[GGA-PBEsol] Pb2TiSnO6 [P4/mmm], at 15 GPa: ΔV/V0 = -6.996 %
[PBE+D3(BJ)] CdCaAsI [Pmm2], pressure: 1 GPa (remark: doubtful): direction-averaged hole mass mh (harmonic mean) = 2.045 m0
[LDA] Bi2SbGaTe6 [Cm], +1% biaxial strain in the (100) plane (remark: doubtful): mean density of states in a window of roughly ±0.2 eV centred on EF = 0.131 states/eV per atom
[r²SCAN] iron(III) sulfide (Fe2S3) [R-3c]: mean atomic volume = 13.8 Å^3/atom
[MACE-MPA-0 (machine-learned potential)] cerium monoxide (CeO) [Fm-3m]: bulk modulus B0 = 183 GPa
[HSE06] lanthanum silver oxysulfide (LaAgOS) [P3m1]: calculated bandgap energy = 1.11 eV
[r²SCAN] Ga2NAs [Pmn21]: mean atomic volume = 16.3 Å^3/atom
[GGA-PBEsol] In5N2As3 [C2], ε_biax = -1.5% in the (001) plane, all other strains zero: E_strain = 5.731 meV per atom, average in-plane stress (tensile positive) = -2.825 GPa
[SevenNet-l3i5 (machine-learned potential)] NbTaN2 [P-6m2], ordering with P-6m2 symmetry, 62% of pairs unlike: ΔE relative to the P-6m2 ordered structure (25% unlike pairs) = -1.948 meV per atom
[GGA-PBEsol] β-magnesium hydride [Pa-3]: calculated density = 1.599 g/cm3, mean NN distance = 1.956 Å, a-axis length = 4.782 Å, minimum Mg–neighbor distance d_min = 1.956 Å [experiment: MgH2 (tetragonal, P42/mnm): density 1.45 g/cm³ (298 K)]
[r²SCAN] Cu3Ir [Cmmm], pressure: 12 GPa: distance from iridium to the furthest atom in its first coordination sphere = 2.652 Å, ΔV/V0 = -5.177 %
[PET-MAD-S 1.6 (machine-learned potential)] Al2Ni [P-3m1], uniaxial strain ε = -2.4% along [0001]: mean atomic volume = 13.3 Å^3/atom
[r²SCAN] Re4Y2SiGeC2 [Amm2], pressure: 12 GPa: mean density of states in a window of roughly ±0.2 eV centred on EF = 0.446 states/eV per atom
[GGA-PBE] Bi3SbPO4Cl [Cm], ε_biax = +2.4% in the (001) plane, all other strains zero: E_strain = 6.959 meV per atom, average in-plane stress (tensile positive) = 2.537 GPa
[GGA-PBE] V2ScK2CsO8 [P-3m1], uniaxial strain ε = -2% along [11-20]: calculated bandgap energy = 3.06 eV
[LDA] 4H-ZnS [P63mc], started as P63mc (remark: doubtful: it includes the strain energy of another functional's geometry): ΔE relative to Cm = 0.39 meV per atom
[SevenNet-l3i5 (machine-learned potential)] Al2TaTi [Pmmm]: bulk modulus B0 = 135 GPa
[GGA-PBE] Ga3LaB4O12 [R32], in the LaSc3B4O12 lattice: calculated Eg (direct) = 3.271 eV
[GGA-PBEsol] silicon disulfide (SiS2) [P3221]: calculated bandgap energy = 2.21 eV
[r²SCAN] VTaO5 [Cmcm], pressure: 6 GPa: calculated bandgap energy = 1.59 eV
[vdW-DF] fcc palladium: bulk modulus B0 = 130 GPa [experiment: bulk modulus 181 GPa (fcc, 298 K)]
[GGA-PBE] W3VSi8 [Immm] (remark: doubtful: the average over energy may be far from the value at the Fermi level itself, and can even change the other way): mean density of states in a window of roughly ±0.4 eV centred on EF = 0.250 states/eV per atom
[rev-vdW-DF2] Mo2SSeTe2 [P3m1]: mean atomic volume = 22.0 Å^3/atom
[PET-OMat-S (machine-learned potential)] Sn2GeSi5 [R3m], (100) biaxial strain, ε = -1%: mean atomic volume = 24.1 Å^3/atom
[revPBE+D3] BaAl2B2O7 [R32], +3% biaxial strain in the (0001) plane, other dimensions held: calculated bandgap energy = 4.77 eV [experiment: unstrained BaAl2B2O7 (R32): optical gap 6.19 eV]
[GGA-PBEsol] VAlGe2 [R3m] (remark: doubtful): mean density of states in a window of roughly ±0.2 eV centred on EF = 0.672 states/eV per atom
[rVV10] Mo3WO12 [Pm], (001) biaxial strain, ε = -2.4%: a-axis length = 3.813 Å, unit-cell edge length b = 3.641 Å, c = 14.74 Å, calculated density = 5.385 g/cm3, mean NN distance = 1.779 Å, shortest bond length from W to its first coordination sphere = 1.709 Å
[GGA-PBE] Sn2Ni3Cu2 [Cm], (100) biaxial strain, ε = +2.4%: distance from tin to the furthest atom in its first coordination sphere = 3.055 Å, out-of-plane strain normal to (100) = -4.470 %
[r2SCAN+rVV10] TaBiSr2O6 [P4/mmm]: mean density of states in a window of roughly ±0.2 eV centred on EF = 0.097 states/eV per atom
[GGA-PBE] Co10TiCa [P6/mmm], (0001) biaxial strain, ε = -3% (remark: doubtful): mean density of states in a window of roughly ±0.4 eV centred on EF = 1.347 states/eV per atom, spin polarization around the Fermi energy = -64.15 %, maximum site-projected spin moment = 1.545 μB, E_strain = 21.87 meV per atom, average in-plane stress (tensile positive) = -9.528 GPa
[SevenNet-l3i5+D3(BJ) (machine-learned potential)] Cr2CuAgO4 [C2/m], under +6.75% shear between [100] and [010]: E_strain = 3.162 meV per atom, shear stress = 1.307 GPa
[GGA-PBEsol] Al2AsSb [Pmn21], -4.5% uniaxial strain along [010]: E_strain = 16.18 meV per atom, uniaxial stress (tension positive) = -4.500 GPa